Calculated properties

Task: estimate the PBE result for the zincblende SnC (110) surface (space group F$\bar{4}$3m, #216) (5.4 Å film, hydrogen-capped).
Answer: electron affinity χ 2.36 eV

Task: estimate the PBE result for the (110) surface of NbNO (space group I41md) (4.2 Å film).
Answer: electron affinity χ 4.48 eV

Q: What does HSEsol give for a two-dimensional (2D) nanosheet of BiSbSe$_3$?
A: The electron affinity χ is 5.07 eV.

Task: estimate the optB88-vdW result for a two-dimensional (2D) nanosheet of trigonal WSSe (space group P$\bar{3}$m1, #164) (2 layers).
Answer: electron affinity χ 3.69 eV

Task: estimate the WC result for the (100) surface of stishovite (SiO2) (space group P42/mnm) (10.5 Å film).
Answer: electron affinity χ 3.84 eV
When SiO2 (phase not stated) is measured, the electron affinity is 0.9 eV.

Task: estimate the r2SCAN result for the tetragonal SiGe$_5$ (100) surface (space group I$\bar{4}$m2, #119) (4.0 Å film, hydrogen-capped).
Answer: electron affinity χ 2.80 eV

Q: What does HSE06@PBE give for a two-dimensional (2D) nanosheet of monoclinic ordered WS$_{0.5}$Se$_{1.5}$ (space group C2/m, #12) (1 layer) (remark: doubtful)?
A: The electron affinity χ is 3.43 eV.

Q: What does r2SCAN give for the monoclinic ScAlO$_3$ (100) surface (space group C2/m, #12) (12.5 Å film)?
A: The electron affinity χ is 2.02 eV.

Task: estimate the LDA result for a sheet of alpha-GeSe (space group Pnma) (2 layers).
Answer: electron affinity χ 3.74 eV
Measurements on GeSe (Pnma) find an electron affinity of 4.27 eV (ionisation energy less the band gap).

Q: What does PBEsol give for the tetragonal ordered YSc$_{0.5}$In$_{0.5}$N$_2$ (110) surface (space group P4mm, #99) (9.5 Å film)?
A: The electron affinity χ is 2.45 eV.

Q: What does r2SCAN give for the rhombohedral AlBN$_2$ (11$\bar{2}$0) surface (space group R3m, #160) (5.7 Å film)?
A: The electron affinity χ is 2.33 eV.

Q: What does PBE give for the orthorhombic TiO$_2$ (010) surface (space group Pnma, #62) (7.5 Å film)?
A: The electron affinity χ is 4.46 eV.
In the lab, TiO2 (phase not stated) shows an electron affinity of 4.2 eV (approximate, solar cell photoanode).

Q: What does LDA give for the trigonal ordered Cd$_{0.5}$Hg$_{0.5}$Te (11$\bar{2}$0) surface (space group P3m1, #156) (6.9 Å film)?
A: The electron affinity χ is 4.23 eV.

Task: estimate the WC result for the rocksalt PbTe (001) surface (9.7 Å film).
Answer: electron affinity χ 3.77 eV
In experiments on PbTe (Fm-3m), the electron affinity is 4.6 eV (photoemission).

Q: What does rev-vdW-DF2 give for the rhombohedral ZnSnAsSb (11$\bar{2}$0) surface (space group R3m, #160) (4.3 Å film)?
A: The electron affinity χ is 4.30 eV.

Q: What does LDA give for a two-dimensional (2D) nanosheet of monoclinic HfPtSe$_4$ (space group C2/m, #12) (1 layer)?
A: The electron affinity χ is 4.92 eV.

Q: What does PBE give for a (11$\bar{2}$0) thin film of ordered Mg$_{0.2}$Zn$_{0.8}$S (about 8 Å thick (on the ordered crystal's own axes), with O for the outermost S)?
A: The electron affinity χ is 3.77 eV.

Q: What does PBEsol give for the rutile GeO$_2$ (100) surface (space group P4$_2$/mnm, #136) (4.4 Å film)?
A: The electron affinity χ is 6.05 eV.

Q: What does rSCAN give for the trigonal In$_2$CS (11$\bar{2}$0) surface (space group P3m1, #156) (5.7 Å film)?
A: The electron affinity χ is 4.51 eV.

Q: What does PBEsol give for the (100) surface of HfO2 (space group Pca21) (7.8 Å film)?
A: The electron affinity χ is 1.72 eV.
Measurements on HfO2 (phase not stated) find an electron affinity of 2.5 eV.

Task: estimate the PBE result for the rhombohedral perovskite LaAlO$_3$ (11$\bar{2}$0) surface (10.8 Å film).
Answer: electron affinity χ 2.37 eV

Task: estimate the PBE result for the monoclinic TaNbO$_5$ (010) surface (space group P2$_1$/m, #11) (3.9 Å film).
Answer: electron affinity χ 3.98 eV

Q: What does r2SCAN give for the trigonal GaAlNAs (11$\bar{2}$0) surface (space group P3m1, #156) (3.6 Å film)?
A: The electron affinity χ is 3.02 eV.

Q: What does PBE give for a two-dimensional (2D) nanosheet of Y$_2$Se$_3$?
A: The electron affinity χ is 4.56 eV.

Task: estimate the PBE result for the (010) surface of TiSiO4 (space group Cmmm) (6.4 Å film).
Answer: electron affinity χ 6.23 eV

Task: estimate the PBEsol result for the rhombohedral ordered PbS$_{0.5}$Se$_{0.5}$ (11$\bar{2}$0) surface (space group R$\bar{3}$m, #166) (4.3 Å film).
Answer: electron affinity χ 3.23 eV

Q: What does r2SCAN give for the orthorhombic Nb$_2$O$_5$ (010) surface (space group Pmmn, #59) (12.9 Å film)?
A: The electron affinity χ is 4.31 eV.
When Nb2O5 (phase not stated) is measured, the electron affinity is 4.25 eV.

Q: What does HSE06@PBE give for the monoclinic GaAl$_2$As$_2$P (010) surface (space group Cm, #8) (6.0 Å film)?
A: The electron affinity χ is 4.76 eV.

Task: estimate the LDA result for a two-dimensional (2D) nanosheet of trigonal PtS$_2$ (space group P$\bar{3}$m1, #164) (1 layer).
Answer: electron affinity χ 4.83 eV

Task: estimate the HSE06@PBE result for a two-dimensional (2D) nanosheet of orthorhombic ordered GeS$_{0.5}$Se$_{0.5}$ (space group Pmc2$_1$, #26) (1 layer).
Answer: electron affinity χ 3.08 eV

Task: estimate the PBE result for the (111) surface of PbF2 (space group Fm-3m) (3.5 Å film).
Answer: electron affinity χ 3.27 eV

Q: What does HSE03 give for a neutral Sb-on-Bi antisite in a sheet of BiSbTe3 (35-atom cell)?
A: The electron affinity χ is 4.51 eV.